DFT results

When ZnAl₂B₆ (P6/mmm) (P6/mmm chemical order, 42% hetero-pairs) is calculated with HSE12s (remark: doubtful: it includes the strain energy of another functional's geometry), the configurational energy relative to the ordered P6/mmm structure containing 50% unlike pairs is -4.675 meV per atom.
We ran B1WC on PbGe₂Si₅ (Pmm2) and found that its calculated band-gap energy is 0.6 eV.
When BaP2O4H4 (Ccce) (+0.5% uniaxial strain along [001]) is calculated with r2SCAN+D3(BJ), the calculated band-gap energy is 5.5 eV.
When Hf₂NbGa (Cmcm) is calculated with PET-OMat-S (machine-learned potential), the ΔHf is -0.2 eV/atom.
When Tl₄WO₅ (I4) is calculated with HSE06 hybrid DFT, the effective mass of electrons is 0.35 m_0.
When C₈H₆CrO₄ (P-1) is calculated with r2SCAN+rVV10, the atomic volume is 11 Å^3/atom. As measured, C8H6CrO4 (P-1) has a volume of 11.65 Å³/atom (137 K, diffraction).
We ran r2SCAN+SOC on Rh₃ReAs₄ (Pm) and found that its density of electronic states g(E) within roughly 0.2 eV on either side of the Fermi level is 0.486 states/eV per atom.
When SnS₂ (R-3m) (biaxial ε∥ = +0.5%, (10-10) plane) is calculated with rev-vdW-DF2, the atomic volume is 23 Å^3/atom.
When InBi₃STe₅ (Cm) is calculated with BEEF-vdW (remark: doubtful), the effective mass of electrons is 0.21 m_0.
We ran EAM (force field) on Ti₂W₁₀Al₃Cu (Fmm2) (+4.5% biaxial strain in (001), no Poisson relaxation) and found that its strain energy is 118.6 meV per atom and its average in-plane stress (σxx + σyy)/2 (tensile > 0) is 23.56 GPa.
We ran HSE06 hybrid DFT on Mn₃STe₂ (P3m1) (lattice fixed to that of Zn₃STe₂) and found that its net spin moment is 2.5 μB per atom.
We ran HSE06+D3 on C₆H₁₈SSi₂ (C2/c) (under 4 GPa pressure) (remark: doubtful) and found that its directionally averaged hole effective mass (harmonic mean) is 3.198 m_0.